DFT results

We ran PET-OMAD-S (machine-learned potential) on cubic AlAu2Li [Fm-3m, no. 225] and found that its ΔH_f is -0.56 eV/atom.
When orthorhombic HfN4Sc3 [Cmmm, no. 65] (uniaxial strain ∥ [001]: -2%) is calculated with r²SCAN, the cell volume per atom is 11.3 Å^3/atom.
When monoclinic AgSe2Y [C2/m, no. 12] (biaxially strained by +3% in the (100) plane) is calculated with r²SCAN, the longest Ag–X distance (X = first-shell neighbor) is 2.982 Å and the ε_zz (z normal to the (100) plane) is -2.304 %.
When monoclinic Ba2PbSrTe4 [P2/m, no. 10] is calculated with HSE06 (remark: doubtful), the m_h* (harmonic average over directions) is 0.622 m_e.
When tetragonal Ag6AlZr [P4/mmm, no. 123] is calculated with MACE-MPA-0 (machine-learned potential) (remark: without LO-TO splitting), the ω_max(Γ) is 213 cm⁻¹.
When HfPdNiAl [P-6m2] is calculated with HSE06, the DOS near E_F (about ±0.2 eV) is 0.440 states/eV per atom.
When trigonal Cd3Mg3SSe5 [P3m1, no. 156] is calculated with r²SCAN, the mass density is 4.303 g cm⁻³, the nearest-neighbor distance averaged over all atoms is 2.573 Å, the lattice parameter a is 4.248 Å, the c is 20.67 Å and the ⟨d⟩ from the Mg site to its 4 NNs is 2.555 Å.
We ran rev-vdW-DF2 on NbW3S3Se5 [P3m1] and found that its DOS near E_F (about ±0.4 eV) is 0.269 states/eV per atom.
We ran B3LYP on LiIn2AsS2 [I-4m2] and found that its calculated VBM–CBM gap is 1.87 eV.
When triclinic C4N5Se3 [P-1, no. 2] (under biaxial strain of +2% in the (001) plane, other dimensions fixed) is calculated with r²SCAN+rVV10, the energy relative to the unstrained structure is 1.837 meV atom⁻¹ and the mean biaxial stress (tension positive) is 0.919 GPa.
When monoclinic Ni3Pt4Si4V [Pm, no. 6] is calculated with r²SCAN, the ΔH_f is -0.60 eV/atom.
When tetragonal BiS3Y4 [I4/mmm, no. 139] is calculated with HSE06 (remark: without LO-TO splitting), the ω_max(Γ) is 329 cm⁻¹.
When orthorhombic GeSi3Te4Ti2Zr2 [Fmm2, no. 42] is calculated with OFR2 (remark: doubtful), the DOS near E_F (about ±0.4 eV) is 0.238 states/eV per atom.
We ran r²SCAN on Zn3SnPb2As3Sb3 [Cm] and found that its DOS near E_F (about ±0.4 eV) is 0.103 states/eV per atom, its arithmetic mean of the Voigt and Reuss shear moduli is 23.43 GPa, its E_VRH is 60.19 GPa, its VRH Poisson's ratio is 0.284, its polycrystalline longitudinal elastic wave velocity v_l is 3.521 km/s and its shear sound speed (polycrystalline) is 1.933 km/s.
When hexagonal Mo3Se8W [P-6m2, no. 187] (biaxially strained by -1% in the (0001) plane) is calculated with evGW0@r²SCAN, the calculated VBM–CBM gap is 1.34 eV.
We ran MGGAC on CaPb4Te2Se3 [Cm] and found that its calculated direct gap E_g,dir is 1.502 eV.
When monoclinic Co5Ir [C2/m, no. 12] is calculated with GGA-PBEsol, the ΔH_f is 0.05 eV/atom.
We ran r²SCAN on tetragonal Au3Cu4Si [P4/mmm, no. 123] (under an applied pressure of 3 GPa) and found that its cell volume per atom is 13.8 Å^3/atom.
When orthorhombic InPd5 [Cmmm, no. 65] is calculated with r²SCAN, the cell volume per atom is 15.7 Å^3/atom.
We ran PET-OMAD-S (machine-learned potential) on HfPtS4 [C2/m] (remark: doubtful: it includes the strain energy of another functional's geometry) and found that its ΔH_f is -0.92 eV/atom.
We ran PBE0 on triclinic C8H6Br4 [P-1, no. 2] and found that its calculated VBM–CBM gap is 4.65 eV.
We ran rev-vdW-DF2 on rhombohedral Al2Se4Zn [R-3m, no. 166] (biaxially strained by +3% in the (0001) plane) and found that its cell volume per atom is 24.7 Å^3/atom. In the lab, unstrained Al2Se4Zn (I-4) shows a volume of 23.58 Å³/atom (diffraction).
We ran GGA-PBEsol on monoclinic GeSe2Sn [C2, no. 5] and found that its cell volume per atom is 24.1 Å^3/atom.
When tetragonal Ba2MnO6W [I4/mmm, no. 139] is calculated with HSE06 (remark: not the ground state), the ΔH_f is -2.62 eV/atom.